Computed values

compound & symmetry & case & functional & remark & result & observed \\
\hline
cubic PbZrO3 & Pm-3m & - & DFT (r2SCAN) & - & average volume per atom 14.4 Å^3/atom & PbZrO3 (Pbam): volume = 14.27 Å³/atom (100 K, diffraction) \\
N$_{3}$Sc$_{2}$Y & C2/m & - & PET-OMat-S (machine-learned potential) & - & bulk elastic modulus 175 GPa & - \\
zinc-blende BP & F-43m & -1.5% uniaxial strain along [111] & DFT (PBEsol) & - & E$_{strain}$ 3.414 meV/atom; uniaxial stress σ (positive in tension) -6.308 GPa & - \\
P$_{2}$Pd & C2/c & - & PET-OMat-S (machine-learned potential) & without LO-TO splitting & highest optical phonon frequency at Γ 443 1/cm & - \\
Bi$_{2}$CoRb$_{2}$ & Cmcm & - & DFT (PBE) & - & average volume per atom 37.8 Å^3/atom & - \\
moissanite-6H (CSi) & - & - & Tersoff (force field) & - & E − E(P3m1) 0.00 meV/atom & - \\
Ag$_{3}$Au$_{3}$Sn$_{2}$ & R3m & - & PW91 & - & average volume per atom 20.0 Å^3/atom & - \\
CdHgSe2 & P3m1 & +1.5% uniaxial strain along [1-100], other dimensions held & RPBE & - & calculated bandgap 0.00 eV & - \\
AgCd$_{2}$Rh & Fm$\bar{3}$m & with the lattice vectors of AuAgCd$_{2}$ & DFT (PBE) & - & lowest optical phonon frequency at Γ (imaginary shown as negative) 69.75 1/cm & - \\
orthorhombic perovskite BaO$_{3}$Ti & - & biaxially strained by +0.75% in the (010) plane & DFT (PBEsol) & - & lowest optical phonon frequency at Γ (imaginary shown as negative) -131.7 1/cm; orientationally averaged electronic relative permittivity ε$_{r}$,∞ 6.063; static refractive index n(0) averaged over directions 2.462 & unstrained BaO3Ti (P4mm): electronic permittivity = 5.8 (square of refractive index); unstrained BaO3Ti (orthorhombic, Amm2): refractive index = 2.395 (at 589 nm, least principal value) \\
CHgK$_{4}$S & R3m & biaxially strained by -1% in the (0001) plane & DFT (PBEsol) & - & strain component in the direction normal to (0001) 0.462 % & - \\
C$_{2}$N$_{2}$Nb$_{3}$V & Cm & - & DFT (PBEsol) & - & a-axis lattice constant 7.526 Å; cell parameter along the b axis 2.942 Å; c-axis length 7.581 Å; crystal density 7.590 g cm⁻³; mean distance to the closest neighbouring atom 2.144 Å; angle between the a and c axes of the conventional cell 95.59 deg & - \\
Al$_{2}$InN$_{5}$Sc$_{2}$ & Immm & - & DFT (LDA) & - & calculated direct gap E$_{g}$,dir 1.495 eV & - \\
GeO$_{4}$Sn & Cmmm & - & DFT (PBEsol) & - & calculated direct gap E$_{g}$,dir 0.964 eV & - \\
BiCl$_{4}$Cu & R$\bar{3}$m & - & DFT (r2SCAN) & doubtful & directional harmonic mean hole mass ⟨1/m$_{h}$*⟩⁻¹ 1.852 m_e & - \\
Cl$_{2}$H$_{2}$K$_{2}$Sr & P4/mmm & P = 4 GPa & LDA+SOC & - & calculated direct gap E$_{g}$,dir 2.238 eV & - \\
AlBNP & P3m1 & - & PW91 & - & average volume per atom 11.6 Å^3/atom & - \\
Pt3Pd2Ni3Si4 & Pm & +0.5% uniaxial strain along [001] & MACE-MPA-0 (machine-learned potential) & - & average volume per atom 13.5 Å^3/atom & - \\
L1₂-ordered AgPt$_{3}$ & - & - & DFT (PBE) & - & density of states N(E) averaged over approximately E$_{F}$ ± 0.2 eV 0.943 states/eV per atom; Voigt–Reuss–Hill shear modulus 58.16 GPa; Hill-averaged Young's modulus 158.8 GPa; stiffness matrix element C11 240.3 GPa; stiffness matrix element C12 173.2 GPa; stiffness matrix element C44 84.04 GPa & - \\
SSb$_{2}$Te$_{2}$ & R3m & - & GW (G0W0@PBE) & - & calculated bandgap 0.57 eV & - \\
cubic perovskite BaNbO$_{3}$ & Pm$\bar{3}$m & ε$_{biax}$ = -3% in the (001) plane, all other strains zero & DFT (PBE) & - & density of states N(E) averaged over approximately E$_{F}$ ± 0.2 eV 0.234 states/eV per atom; E$_{strain}$ 36.43 meV/atom; mean in-plane stress σ$_{∥}$ (positive = tensile) -14.98 GPa & - \\
MnPSbV & P3m1 & P = 2 GPa & AM05 & - & calculated bandgap 0.00 eV & - \\
CsFeS$_{2}$ & Immm & +1.5% axial strain in the [010] direction & DFT (PBE) & doubtful: it relaxed to a cell whose proportions differ from the given one's by over 8% & net spin moment 0.00 μ_B/atom & - \\
AlN$_{3}$Sc$_{2}$ & P$\bar{3}$m1 & - & DFT (PBEsol) & - & average volume per atom 10.2 Å^3/atom & - \\